Simulation summary

Within PBE+D3(BJ), rhombohedral ScSbSe3 (R3m) is found to have a theoretical density of 5.428 g/cc, a nearest-neighbor distance averaged over all atoms of 2.714 Å, an a of 3.910 Å, a lattice constant c of 27.98 Å and a ⟨d⟩ from the Sc site to its 6 NNs of 2.720 Å. Within GGA-PBEsol, monoclinic Al3GaIn2N6 (Cm) (-1.5% biaxial strain parallel to (001)) is found to have a d_max from N to its first coordination shell of 2.151 Å and a lattice strain perpendicular to the (001) planes of 1.241 %. Within PET-OMat-S (machine-learned potential), trigonal PbHgSSe (P3m1) (remark: doubtful: it includes the strain energy of another functional's geometry) is found to have a ΔEf of -0.3 eV per atom. Within PBE+D3(BJ), BaPb3 (R-3m) (+2% uniaxial strain along [0001]) is found to have a density of states N(E) averaged over approximately EF ± 0.4 eV of 0.487 states/eV per atom, an energy difference ΔE with respect to the unstrained lattice of 2.387 meV atom⁻¹ and a uniaxial stress (tension positive) of 1.034 GPa. trigonal SnGa2Co6Mn3 (P-3m1) was studied in GGA-PBEsol (remark: doubtful: the average over energy may be far from the value at the Fermi level itself, and can even change the other way), where its spin polarization around the Fermi energy equals 55.42 %. rhombohedral Al2YLaO6 (R32) was studied in GGA-PBEsol, where its ΔEf equals -3.4 eV per atom. cubic SnTiBa2O6 (Fm-3m) was studied in vdW-DF-C09, where its electron effective mass m* equals 0.45 m₀. monoclinic ordered CuIn0.5Ga0.5O2 (C2/m) (-1% [001] uniaxial strain) was studied in GGA-PBEsol (remark: doubtful), where its direction-averaged hole mass mh (harmonic mean) equals 2.394 m₀. phenacite-type Ge3N4 (+1.6% [0001] uniaxial strain) was studied in GGA-PBE, where its energy difference ΔE with respect to the unstrained lattice equals 3.468 meV atom⁻¹ and its uniaxial stress (tension positive) equals 5.376 GPa. A 2D slab of TiSe2 was studied in WC, where its calculated band gap equals 0.0 eV. A 2D slab of ordered Hf0.5Zr0.25Ti0.25S2 was studied in HSEsol, where its calculated direct gap Eg,dir equals 1.472 eV. trigonal WHg8SSe6 (P3m1) was studied in r²SCAN, where its density of states N(E) averaged over approximately EF ± 0.4 eV equals 0.363 states/eV per atom. hexagonal Zn2Co3O8 (P6_3mc) (+1% biaxial strain parallel to (0001)) was studied in HSE03, where its magnetic moment equals 0.2 μ_B/atom. Within mBJ, rhombohedral MgGeSSe (R3m) is found to have a direction-averaged hole mass mh (harmonic mean) of 0.735 m₀. Within GGA-PBE, tetrataenite (FeNi) (+1.5% [001] uniaxial strain) is found to have a magnetic moment of 1.6 μ_B/atom. In experiments on unstrained FeNi (alloy, Fm-3m), the saturation moment per atom is 1.64 μB (magnetic induction). orthorhombic TiNa4P2O9 (Cmme) (-1% [001] uniaxial strain) was studied in PET-OMAD-S (machine-learned potential) (remark: without LO-TO splitting), where its highest phonon wavenumber at q = 0 (without LO–TO splitting) equals 1152 1/cm. Sb2B3N5 (R3m) (at 10 GPa) was studied in GGA-PBEsol, where its average volume per atom equals 9 A^3/atom. Within GGA-PBE, orthorhombic BiNiBa (Pnma) is found to have an average volume per atom of 27 A^3/atom. Within GGA-PBEsol, monoclinic Ta2ScLaO8 (Cm) (-2% [100] uniaxial strain) (remark: doubtful) is found to have an electron effective mass m* of 1.53 m₀. Within GGA-PBEsol, LiSr4Mg (I422) is found to have an average volume per atom of 43 A^3/atom. Within CHGNet 0.3.0+D3(BJ) (machine-learned potential), LiAsF6 (R-3) (+2% biaxial strain in the (10-10) plane) is found to have an energy difference ΔE with respect to the unstrained lattice of 1.455 meV atom⁻¹ and a ⟨σ∥⟩ (tension positive) of 0.952 GPa. cubic CoSb3 (Im-3) (uniaxial ε_[111] = +1.5%, ε⊥ = 0) was studied in r²SCAN, where its energy difference ΔE with respect to the unstrained lattice equals 2.642 meV atom⁻¹ and its uniaxial stress (tension positive) equals 2.459 GPa. Within rSCAN, hexagonal Ga2SbCl (P-6m2) (under 2 GPa pressure) is found to have a density of states N(E) averaged over approximately EF ± 0.2 eV of 0.263 states/eV per atom. Within Stillinger-Weber (force field), trigonal ordered Cd0.8Hg0.2S (P3m1) (+0.8% [0001] uniaxial strain) is found to have an energy difference ΔE with respect to the unstrained lattice of 0.520 meV atom⁻¹ and a uniaxial stress (tension positive) of 0.837 GPa.